Simulation summary

HISS predicts that orthorhombic Cr1 Os3 (space group Pmmn, #59) has a theoretical electronic band gap of 0.00 eV.

GGA-PBEsol predicts that orthorhombic Ag2 As1 Cs4 Sb1 (space group Amm2, #38) has a theoretical lowest direct band-gap energy E$_{dir}$ of 1.039 eV.

GAM gives orthorhombic Na2 O4 U1 (space group Cmmm, #65) (remark: without LO-TO splitting) a maximum zone-center phonon frequency (no LO-TO splitting) of 668 cm^-1.

Measurements on unstrained AlN (adamantine, P63mc) find a band gap of 6.2 eV (300 K). HSEsol predicts that wurtzite AlN (space group P63mc) (+4.5% shear strain between [1-100] and [11-20]) has a theoretical lowest direct band-gap energy E$_{dir}$ of 5.560 eV.

PET-OMat-S (machine-learned potential) predicts that hexagonal Ge1 Ni2 (space group P$\bar{6}$2m, #189) ((0001) in-plane biaxial strain of +2%) has an E(ε) − E(0) of 5.113 meV/atom and an avg. in-plane stress (+ = tension) of 3.648 GPa.

GGA-PBEsol gives rhombohedral Ir1 Lu3 O6 (space group R$\bar{3}$, #148) a mean atomic volume of 13.0 A^3/atom.

r²SCAN gives tetragonal Ga1 Ge2 Zr5 (space group I4/mcm, #140) (in the Zr$_5$GaSn$_2$ lattice) an average nearest-neighbor distance ⟨d$_{NN}$⟩ of 2.876 Å and an average of the 10 shortest interatomic distances from the Ge site of 3.064 Å.

GGA-PBEsol gives orthorhombic Mn1 Pd5 (space group Cmmm, #65) an average DOS within approximately ±0.2 eV of the Fermi level of 1.152 states/eV per atom, a spin polarization near the Fermi level of 12.72 %, a largest local spin magnetic moment μ$_{spin}$ of 3.820 μ_B and a local orbital moment on the most magnetic species of 0.010 μ_B.

PET-OMat-S (machine-learned potential) gives MnAu5 (space group C2/m) a polycrystalline shear modulus in the Voigt-Reuss-Hill approximation of 20.49 GPa, a Young's modulus E in the Hill approximation of 58.34 GPa, a Poisson's ratio (Voigt–Reuss–Hill average) of 0.424, an aggregate compressional wave velocity V$_P$ of 3.066 km s⁻¹, a transverse wave speed c$_T$ in a polycrystalline solid of 1.116 km s⁻¹ and a Debye temperature (elastic) of 145.3 K.

HSE predicts that monoclinic Cd2 Mg1 Te3 (space group Cc, #9) (under uniaxial strain of -0.5% in the [010] direction) has a mean atomic volume of 34.7 A^3/atom.

GGA-PBEsol predicts that TiV3Co8 (space group P-4m2) has an E$_f$ of -0.10 eV/atom.

HSE gives rhombohedral Ir2 Mn1 Sn4 (space group R$\bar{3}$m, #166) (remark: not the ground state; doubtful: it relaxed to a cell whose proportions differ from the given one's by over 8%) an E$_f$ of -0.19 eV/atom.

HSE predicts that tetragonal O4 Si1 Ti1 (space group I4$_1$/a, #88) ([110] axis strained by +4.5%, remaining dimensions unchanged) has a theoretical electronic band gap of 3.88 eV.

rev-vdW-DF2 gives trigonal Pt2 S10 Sn3 (space group P$\bar{3}$m1, #164) an E$_f$ of -0.50 eV/atom.

PBEsol+DMFT gives rhombohedral Al1 Ir4 Nb2 Ti1 (space group R$\bar{3}$m, #166) a long-time d-shell moment in the paramagnet (maximum over sites) of 0.141 μ_B, a maximum instantaneous local moment of a d shell of 1.692 μ_B and a mass enhancement m*/m of 1.075.

rev-vdW-DF2 gives orthorhombic B1 Br1 H5 N1 (space group Cmc2$_1$, #36) a m$_e$* of 1.08 mₑ.

GGA-PBEsol predicts that tetragonal Co4 Cr3 Fe1 (space group I4/mmm, #139) (remark: doubtful) has a net magnetization of 0.00 μB/atom.

r²SCAN predicts that orthorhombic Al1 As4 B2 Ga1 (space group Ima2, #46) has an E$_f$ of -0.10 eV/atom.

PET-OMAD-S (machine-learned potential) predicts that NbV2Ge2Si4 (space group Fmm2) has a bulk modulus of 160 GPa.

PET-OMat-S (machine-learned potential) predicts that orthorhombic Hf3 W1 (space group Immm, #71) has a mean atomic volume of 20.6 A^3/atom.

HSE predicts that rhombohedral Ga5 In2 P6 Sb1 (space group R3m, #160) ((0001) in-plane biaxial strain of +1.5%) has a lattice parameter a of 4.075 Å, a c lattice constant of 68.78 Å, a density ρ of 4.461 g/cm³, an average nearest-neighbor distance ⟨d$_{NN}$⟩ of 2.410 Å, a shortest Sb–neighbor distance in the first coordination shell of 2.565 Å and a maximum first-shell Sb–neighbour separation r$_{max}$ of 2.810 Å.

r²SCAN gives tetragonal Fe2 N1 Ni1 Pt1 (space group P4/mmm, #123) a net magnetization of 1.32 μB/atom.

Stillinger-Weber (force field) predicts that trigonal Hg5 S2 Te4 Zn1 (space group P3m1, #156) has a mean atomic volume of 29.7 A^3/atom.

EAM (force field) gives monoclinic Co2 Mo1 Ni7 W2 (space group C2/m, #12) ((010) in-plane biaxial strain of -1.5%) a mean atomic volume of 11.7 A^3/atom.

GGA-PBEsol predicts that tetragonal Ag1 Fe8 (space group I4/mmm, #139) has a lattice parameter a of 8.569 Å, a c lattice constant of 2.891 Å, a density ρ of 8.677 g/cm³, an average nearest-neighbor distance ⟨d$_{NN}$⟩ of 2.400 Å, a shortest Fe–neighbor distance in the first coordination shell of 2.303 Å and a maximum first-shell Fe–neighbour separation r$_{max}$ of 3.017 Å.

GGA-PBEsol predicts that rhombohedral Ga1 In2 N5 Sc2 (space group R$\bar{3}$m, #166) has a m$_e$* of 0.45 mₑ.

Experiment gives Cu1 O4 S1 (Pnma) an ordered moment of 1 μB (powder, for Cu, neutron diffraction). r²SCAN predicts that tetragonal Cu1 O4 S1 (space group I$\bar{4}$, #82) has a largest local spin magnetic moment μ$_{spin}$ of 0.700 μ_B.

GGA-PBEsol predicts that pyrochlore Lu$_2$V$_2$O$_7$ (space group Fd$\bar{3}$m, #227) (spin polarisation off) has an average DOS within approximately ±0.4 eV of the Fermi level of 0.868 states/eV per atom and a ΔE with respect to the FM-initialized state of 175.5 meV per V atom.

r²SCAN predicts that monoclinic Ca1 Cl5 Ti1 (space group C2/c, #15) (remark: doubtful) has a directionally averaged hole effective mass (harmonic mean) of 4.692 mₑ.

GGA-PBEsol predicts that CdGa4P4S (space group R3m) (-0.75% biaxial strain in the (10-10) plane) has an E(ε) − E(0) of 1.366 meV/atom and an avg. in-plane stress (+ = tension) of -1.253 GPa.

MACE-MPA-0 (machine-learned potential) gives trigonal Ga2 Mg3 Pd4 (space group P$\bar{3}$m1, #164) ((0001) in-plane biaxial strain of +1.2%) a mean atomic volume of 16.1 A^3/atom.

HSE predicts that orthorhombic Co1 Pt1 Ru5 Ta5 (space group Imm2, #44) (under +6.75% shear between [010] and [001]) has an average DOS within approximately ±0.4 eV of the Fermi level of 0.479 states/eV per atom.